| formula | symmetry | system | lab value | theory | remark | result |
|---|---|---|---|---|---|---|
| intermetallic MnPtNi4 | Cmmm | +0.75% uniaxial strain along [100] | - | HSE06 | - | volume 13 Å³ per atom |
| TlInSeBr6 | I-4 | - | - | GW (G0W0@HSE06) | - | calculated E_g 3.1 eV |
| Cl1 H4 Rb5 | Immm | - | - | SevenNet-0 (machine-learned potential) | - | volume 31 Å³ per atom |
| magnesium cadmium zinc selenide (Mg2CdZnSe4) | Cm | -0.8% biaxial strain in the (001) plane | - | DD-r2SCANH | - | calculated minimum direct band gap 3.242 eV |
| copper silver germanide (Cu4Ag4Ge) | I4/mmm | - | - | PBEsol+SOC | doubtful | electronic density of states near the Fermi level (within about 0.2 eV) 0.261 states/eV per atom |
| NaRbBi2Se4 | C2 | on the lattice of NaRbBi2S4 | - | HSE06 | - | calculated minimum direct band gap 1.561 eV |
| Cd3SeTe2 | C2/c | - | - | HSE06 | - | calculated E_g 0.0 eV |
| Cd1 Se4 Te1 Zn4 | R3m | +1.6% biaxial strain in the (11-20) plane | - | HSE06 | - | calculated E_g 0.5 eV |
| intermetallic V3Cu2 | I4/mmm | - | - | r2SCAN | - | electron-phonon resistivity at 300 K 37 uOhm cm |
| scandium tin antimonide (Sc2SnSb) | R-3m | - | - | LAK | doubtful: it includes the strain energy of another functional's geometry | formation enthalpy -0.6 eV per atom |
| As1 Ge3 Pb1 Sb3 Sr2 | Cm | - | - | LAK | doubtful: it includes the strain energy of another functional's geometry | mixing energy relative to Sr2Ge4Sb3As and Sr2Pb4Sb3As in the Cm structure 22.86 meV atom⁻¹ |
| Te | P3_121 | -1% uniaxial strain along [0001] | unstrained Te (hexagonal (trigonal) tellurium, P3121): highest zone-centre phonon = 141.1 cm⁻¹ (Raman) | PBEsol | doubtful: it relaxed to a cell whose proportions differ from the given one's by over 8%; without LO-TO splitting | maximum zone-center phonon frequency (no LO-TO splitting) 127 cm^-1 |
| NbRh3 | Pm-3m | +3% biaxial strain in the (110) plane | - | WC | without LO-TO splitting | maximum zone-center phonon frequency (no LO-TO splitting) 228 cm^-1 |
| potassium rhodium sulfide (KRhS2) | P-3m1 | - | - | PET-MAD-S 1.6 (machine-learned potential) | - | G_H 36.53 GPa; E_VRH 93.06 GPa; single-crystal elastic constant C11 130.8 GPa; single-crystal elastic constant C12 49.90 GPa; single-crystal elastic constant C13 35.95 GPa; single-crystal elastic constant C33 114.7 GPa |
| As2 H3 Li3 | Pm | - | - | LDA | - | calculated E_g 1.6 eV |
| Ti2Ni | I4/mmm | on the lattice of Ti2Au | - | SCAN | - | electronic density of states near the Fermi level (within about 0.2 eV) 0.974 states/eV per atom; mean Fermi velocity ⟨v_F⟩ 3.081 10⁵ m/s |